- strontium cerium oxide in P3m1, No. 156: PBE+D3 calculated band gap 1.89 eV
- BaSrTi2O6 in Amm2: HSE06 hybrid DFT calculated band gap 3.51 eV [expt.: Ba0.5Sr0.5TiO3 (alloy, Pm-3m): optical gap 3.05 eV (film, spin-coated at 5500 rpm on Si(100), annealed 850 C, reflectance Tauc plot)]
- WSSe in Cm, No. 8, +3% uniaxial strain along [010], other dimensions held: GLLB-SC calculated band gap 1.27 eV [expt.: WSSe (P3m1): optical gap 1.84 eV (film, 1 layer, photoluminescence band centre)]
- SiC3 in R3m: PBE0@PBE calculated band gap 3.01 eV
- MoWS4 in P-6m2, No. 187, -0.8% biaxial strain in the (0001) plane: GFN1-xTB (tight binding) (remark: doubtful: it relaxed to a cell whose proportions differ from the given one's by over 8%) calculated band gap 1.10 eV [expt.: unstrained MoWS4 (alloy, P63/mmc): band gap 1.4 eV (photoluminescence at ambient conditions)]
- Sn2PI in Pmc21, No. 26, -0.75% biaxial strain in the (100) plane: r2SCAN+rVV10 calculated band gap 0.00 eV
- lead zirconate titanate 50/50 in P4mm, No. 99: r2SCAN meta-GGA calculated band gap 2.77 eV
- Pb2HfTiO6 in Pmm2, No. 25, +1.6% biaxial strain in the (001) plane: r2SCANh (remark: doubtful: the step to a band edge, which was taken from another method's bands, may not hold here) calculated band gap 3.48 eV
- GaBBi2 in P3m1, No. 156, +0.8% biaxial strain in the (0001) plane: PBEsol+D3(BJ) calculated band gap 0.00 eV
- Bi2InSbSe6, sheet: PBE0@PBE calculated band gap 1.93 eV
- Tl3B2Ta2NbO12 in Amm2, No. 38: PBE0 calculated band gap 3.75 eV
- MgZnSe2 in R3m, No. 160: DFT-LDA calculated band gap 1.59 eV
- ditantalum pentoxide in Pmmn, No. 59, +1% biaxial strain in the (100) plane, other dimensions held: GGA-PBE calculated band gap 2.31 eV [expt.: unstrained Ta2O5 (phase not stated): band gap 3.85 eV (crystalline)]
- PbGe3Se4 in Pm, No. 6, +3% biaxial strain in the (001) plane: r2SCAN+rVV10 calculated band gap 1.16 eV
- GeSiC2 in R3m, No. 160: r2SCAN+D3(BJ) calculated band gap 1.30 eV
- YInSc2Al2N6 in C2: DFT-LDA calculated band gap 1.42 eV